Computed values

NaPb2O6I (P2_1/c), S atom occupying an O lattice site (site 3 of 3), 1 out of 24 / evGW@r2SCAN / computed maximum bandgap in the neighbourhood of the Fermi energy 4.774 eV / computed HOMO-LUMO gap 4.774 eV
GeSi13 (R3), neutral interstitial Cu atom, 28 atoms/cell / TASK / computed maximum bandgap in the neighbourhood of the Fermi energy 0.776 eV / computed HOMO-LUMO gap 0.000 eV
Mg3SeTe2 (Cc), Ag atom occupying a Mg lattice site (site 1 of 3), 1 out of 18 / PBE0 / computed maximum bandgap in the neighbourhood of the Fermi energy 2.287 eV / computed HOMO-LUMO gap 1.162 eV / cell spin magnetic moment 1 μB / largest atomic spin magnetic moment 0.259 μB
MgZnCo4S8 (F-43m), neutral interstitial Cu atom, 28 atoms/cell / mBEEF (remark: doubtful: the moment doesn't fit the electron count, so bands are partly filled on this k-mesh) / computed maximum bandgap in the neighbourhood of the Fermi energy 0.833 eV / computed HOMO-LUMO gap 0.000 eV
HgO (P3_221), Cu atom occupying a Hg lattice site, 1 out of 12 / GW (G₀W₀@r2SCAN) / computed maximum bandgap in the neighbourhood of the Fermi energy 2.198 eV / computed HOMO-LUMO gap 2.198 eV; vs lab value: undoped HgO (Pnma): band gap 1.9 eV (powder)
Cu2ZnSiSe4 (Pmn2_1), Te atom occupying a Se lattice site (site 3 of 3), 1 out of 16 / DD-r2SCANH / computed maximum bandgap in the neighbourhood of the Fermi energy 1.760 eV / computed HOMO-LUMO gap 1.760 eV; vs lab value: undoped Cu2ZnSiSe4 (wurtz-stannite, Pmn21): band gap 2.2 eV (300 K, indirect)
SnGe2As4 (P-42m) / r²SCAN / computed maximum bandgap in the neighbourhood of the Fermi energy 0.314 eV / computed HOMO-LUMO gap 0.314 eV
diamond cubic Si / B1WC / computed maximum bandgap in the neighbourhood of the Fermi energy 1.245 eV / computed HOMO-LUMO gap 1.245 eV; vs lab value: band gap 1.12 eV (diamond structure)
Na2CdSTe (P3m1) / M08-SO / computed maximum bandgap in the neighbourhood of the Fermi energy 3.523 eV / computed HOMO-LUMO gap 3.523 eV
ordered WS1.75Te0.25 (Pm) / HSE06+D3(BJ) / computed maximum bandgap in the neighbourhood of the Fermi energy 1.296 eV / computed HOMO-LUMO gap 1.296 eV
HgZn7SeTe7 (Pm), neutral vacancy on the Te sublattice (site 2 of 7), 32 atoms/cell / GGA-PBEsol / computed maximum bandgap in the neighbourhood of the Fermi energy 0.709 eV / computed HOMO-LUMO gap 0.709 eV
beta-SeO2 / MS2 / computed maximum bandgap in the neighbourhood of the Fermi energy 4.000 eV / computed HOMO-LUMO gap 4.000 eV
chalcopyrite ZnGeP2 / r2SCANh / computed maximum bandgap in the neighbourhood of the Fermi energy 1.995 eV / computed HOMO-LUMO gap 1.995 eV; vs lab value: band gap 2.0 eV (single crystal, absorption edge and electroreflectance)
NiAs-type BaO, Sc atom occupying a Ba lattice site, 1 out of 18 / HSE / computed maximum bandgap in the neighbourhood of the Fermi energy 3.864 eV / computed HOMO-LUMO gap 0.000 eV; vs lab value: undoped BaO (Fm-3m): band gap 4.2 eV (single crystal)
MgAuF5 (P-1) / HISS (remark: doubtful) / computed maximum bandgap in the neighbourhood of the Fermi energy 5.569 eV
orthorhombic Cu2ZnSiS4 / optB88-vdW / computed maximum bandgap in the neighbourhood of the Fermi energy 1.297 eV / computed HOMO-LUMO gap 1.297 eV; vs lab value: band gap 2.97 eV (wurtz-stannite, 300 K, indirect)
W3MoS2Te6 (Pmm2), neutral antisite S on the W sublattice (site 2 of 3), 48 atoms/cell / DSH / computed maximum bandgap in the neighbourhood of the Fermi energy 0.520 eV / computed HOMO-LUMO gap 0.520 eV
MgAg2SnS4 (P-42m), Zn substituting for Ag, 1 in 8 / HSE / computed maximum bandgap in the neighbourhood of the Fermi energy 1.357 eV / computed HOMO-LUMO gap 0.000 eV
ordered CdS0.75Se0.25 (Pm) / HISS+SOC / computed maximum bandgap in the neighbourhood of the Fermi energy 2.281 eV / computed HOMO-LUMO gap 2.281 eV
MgCd2ZnO4 (P1) / LDA / computed maximum bandgap in the neighbourhood of the Fermi energy 0.466 eV / computed HOMO-LUMO gap 0.466 eV
In5Ga2PSb6 (R3m) / B3LYP / computed maximum bandgap in the neighbourhood of the Fermi energy 0.226 eV / computed HOMO-LUMO gap 0.226 eV
Ga2Al2P3As (C2), neutral Ga vacancy, 32-atom cell / HSE / computed maximum bandgap in the neighbourhood of the Fermi energy 1.568 eV / computed HOMO-LUMO gap 0.000 eV
Pb3Hf2TiO9 (P3m1), neutral antisite Ti on the Hf sublattice (site 1 of 2), 30 atoms/cell / DSH / computed maximum bandgap in the neighbourhood of the Fermi energy 4.502 eV / computed HOMO-LUMO gap 4.502 eV
scheelite-type SrMoO4 (I41/a), Rh substituting for Mo, 12.5% Rh / HSE / computed maximum bandgap in the neighbourhood of the Fermi energy 1.720 eV / computed HOMO-LUMO gap 1.720 eV / cell spin magnetic moment 1 μB / largest atomic spin magnetic moment 0.400 μB
Cd3Zn4O7 (Cm), Mg atom occupying a Zn lattice site (site 1 of 4), 1 out of 12 / HSE / computed maximum bandgap in the neighbourhood of the Fermi energy 1.300 eV / computed HOMO-LUMO gap 1.300 eV
RbKAgP (Amm2), Cs atom occupying a Rb lattice site, 1 out of 8 / TPSSh / computed maximum bandgap in the neighbourhood of the Fermi energy 1.675 eV / computed HOMO-LUMO gap 1.675 eV
ordered GeS0.375Se0.625 (P1), neutral interstitial O atom, 32 atoms/cell / HSE / computed maximum bandgap in the neighbourhood of the Fermi energy 1.611 eV / computed HOMO-LUMO gap 1.611 eV
ordered CdS0.6Se0.4 (C2) / HSE / computed maximum bandgap in the neighbourhood of the Fermi energy 1.799 eV / computed HOMO-LUMO gap 1.799 eV
BaInCrF6 (P3m1) / r2SCAN+rVV10 / computed maximum bandgap in the neighbourhood of the Fermi energy 2.936 eV / computed HOMO-LUMO gap 2.936 eV
Ca3V2O8 (C2/m), Ge atom occupying a vanadium lattice site, 1 out of 8 / RS-DDH (remark: doubtful) / computed maximum bandgap in the neighbourhood of the Fermi energy 3.095 eV; vs lab value: undoped Ca3V2O8 (R3c): optical gap 3.55 eV (powder, UV-vis diffuse reflectance onset)
alpha-Zn3P2, vanadium atom occupying a Zn lattice site (site 3 of 3), 1 out of 24 / HSE / computed maximum bandgap in the neighbourhood of the Fermi energy 0.827 eV / computed HOMO-LUMO gap 0.827 eV / cell spin magnetic moment 3 μB / largest atomic spin magnetic moment 2.356 μB; vs lab value: undoped Zn3P2 (P42/nmc): band gap 1.5 eV (300 K, direct)
Li2SnF6 (P42/mnm), neutral H interstitial, 36-atom cell / SCAN / computed maximum bandgap in the neighbourhood of the Fermi energy 4.396 eV / computed HOMO-LUMO gap 0.000 eV